crystal  symmetry  system  measured  functional  remark  result
HfN4V3  Pmm2  -  -  LDA  -  near-Fermi-level density of states (DOS, window half-width ≈ 0.2 eV) 0.542 states/eV per atom
Ga (gallium)  Cmcm  at 3 GPa  -  HSE06  doubtful: it relaxed to a cell whose proportions differ from the given one's by over 8%  near-Fermi-level density of states (DOS, window half-width ≈ 0.2 eV) 0.296 states/eV per atom; mean carrier speed at the Fermi energy 15.10 10⁵ m/s
Fe7Ga  I4/mmm  +3% biaxial strain in the (110) plane  -  OFR2  -  near-Fermi-level density of states (DOS, window half-width ≈ 0.2 eV) 0.547 states/eV per atom; near-E_F spin polarization -31.27 %; largest single-site spin moment (m_max) 2.530 μ_B
beta-zirconium monosilicide  -  (010) in-plane biaxial strain of +2%  -  HSE06  -  near-Fermi-level density of states (DOS, window half-width ≈ 0.2 eV) 0.228 states/eV per atom; energy difference ΔE with respect to the unstrained lattice 14.87 meV atom⁻¹; avg. in-plane stress (+ = tension) 6.527 GPa
HfNb8  I4/mmm  fixed Nb8V cell  -  PBEsol  -  near-Fermi-level density of states (DOS, window half-width ≈ 0.2 eV) 1.408 states/eV per atom
Ge7C  Pmm2  -  -  PBEsol  -  near-Fermi-level density of states (DOS, window half-width ≈ 0.2 eV) 0.071 states/eV per atom; VRH shear modulus G 55.54 GPa; Hill-averaged Young's modulus 135.5 GPa; ν_H 0.220; empirical Vickers hardness estimate 8.386 GPa; isotropic aggregate V_P 5.304 km s⁻¹
LiMg2Zr  P4/mmm  fixed Mg2ZrCu cell  -  r2SCAN  -  near-Fermi-level density of states (DOS, window half-width ≈ 0.2 eV) 0.756 states/eV per atom; mean carrier speed at the Fermi energy 4.465 10⁵ m/s; direction-averaged Drude plasma frequency 5.209 eV; Drude ħω_p (ab-plane component) 5.784 eV; ω_p ∥ c 3.806 eV; product of resistivity and electron mean free path, averaged over directions 9.629 10⁻¹⁶ Ω m²
Ga5N2As3  R3m  on the lattice of Ga5N2P3  -  r²SCAN+D3(BJ)  -  near-Fermi-level density of states (DOS, window half-width ≈ 0.2 eV) 0.052 states/eV per atom
C54 titanium disilicide  Fddd  +2.4% [001] uniaxial strain  unstrained TiSi2 (Fddd): plasma energy = 4.2 eV (Drude fit to optical constants)  r2SCAN  -  near-Fermi-level density of states (DOS, window half-width ≈ 0.2 eV) 0.363 states/eV per atom; direction-averaged Drude plasma frequency 5.268 eV; product of resistivity and electron mean free path, averaged over directions 11.89 10⁻¹⁶ Ω m²; uniaxial stress (tension positive) 8.938 GPa
V4Pt  R-3m  -  -  PBEsol  -  near-Fermi-level density of states (DOS, window half-width ≈ 0.2 eV) 0.992 states/eV per atom; VRH shear modulus G 89.52 GPa; Hill-averaged Young's modulus 237.6 GPa; elastic stiffness coefficient c11 337.6 GPa; elastic stiffness coefficient c12 197.5 GPa; elastic stiffness coefficient c13 157.6 GPa
CGeSi  Imm2  -3% [100] uniaxial strain  -  r2SCAN  -  near-Fermi-level density of states (DOS, window half-width ≈ 0.2 eV) 0.141 states/eV per atom; energy difference ΔE with respect to the unstrained lattice 9.682 meV atom⁻¹; uniaxial stress (tension positive) -5.546 GPa
NbSnZn6  P4/mmm  -  -  optB88-vdW  -  near-Fermi-level density of states (DOS, window half-width ≈ 0.2 eV) 0.417 states/eV per atom
Al7Ca2Cd  P4mm  -  -  r²SCAN+SOC  -  near-Fermi-level density of states (DOS, window half-width ≈ 0.2 eV) 0.201 states/eV per atom
GeLa2Ni2P  P-6m2  -  -  HSE06  -  near-Fermi-level density of states (DOS, window half-width ≈ 0.2 eV) 0.373 states/eV per atom
RuYZn  P-6m2  -  -  PBEsol  -  near-Fermi-level density of states (DOS, window half-width ≈ 0.2 eV) 0.401 states/eV per atom; mean carrier speed at the Fermi energy 5.491 10⁵ m/s; direction-averaged Drude plasma frequency 4.464 eV; Drude ħω_p (ab-plane component) 4.499 eV; ω_p ∥ c 4.394 eV; product of resistivity and electron mean free path, averaged over directions 15.24 10⁻¹⁶ Ω m²
InPt6Sc  P4/mmm  -  -  r2SCAN  -  near-Fermi-level density of states (DOS, window half-width ≈ 0.2 eV) 0.643 states/eV per atom
Ca2AuNi2  Immm  -  -  PBEsol  -  near-Fermi-level density of states (DOS, window half-width ≈ 0.2 eV) 0.510 states/eV per atom; VRH shear modulus G 32.61 GPa; Hill-averaged Young's modulus 86.07 GPa; direction-averaged Drude plasma frequency 3.825 eV; product of resistivity and electron mean free path, averaged over directions 16.75 10⁻¹⁶ Ω m²; ν_H 0.320
CuIrMg4  P4/mmm  fixed IrCuIn4 cell  -  BLYP  -  near-Fermi-level density of states (DOS, window half-width ≈ 0.2 eV) 0.367 states/eV per atom
orthorhombic chromium monoboride  -  -  -  WC  -  near-Fermi-level density of states (DOS, window half-width ≈ 0.2 eV) 0.664 states/eV per atom; mean carrier speed at the Fermi energy 3.413 10⁵ m/s
AsIn3NSb  P3m1  +0.5% [1-100] uniaxial strain  -  TM  -  near-Fermi-level density of states (DOS, window half-width ≈ 0.2 eV) 0.170 states/eV per atom
Ca3GaO  Pm-3m  -  -  PBEsol  -  near-Fermi-level density of states (DOS, window half-width ≈ 0.2 eV) 0.737 states/eV per atom; direction-averaged Drude plasma frequency 3.492 eV; product of resistivity and electron mean free path, averaged over directions 15.31 10⁻¹⁶ Ω m²
In3Li  Pm-3m  on the lattice of In3Ga  -  r²SCAN+D3(BJ)-ATM  doubtful: the k-mesh, or the interpolation on it, may be too coarse  near-Fermi-level density of states (DOS, window half-width ≈ 0.2 eV) 0.440 states/eV per atom; mean carrier speed at the Fermi energy 10.92 10⁵ m/s
GaSnV4  P4/mmm  -  -  vdW-DF-cx  -  near-Fermi-level density of states (DOS, window half-width ≈ 0.2 eV) 0.682 states/eV per atom
InLuScZn  I4/mmm  (110) in-plane biaxial strain of +1.5%  -  r2SCAN  -  near-Fermi-level density of states (DOS, window half-width ≈ 0.2 eV) 0.640 states/eV per atom; energy difference ΔE with respect to the unstrained lattice 2.556 meV atom⁻¹; avg. in-plane stress (+ = tension) 1.270 GPa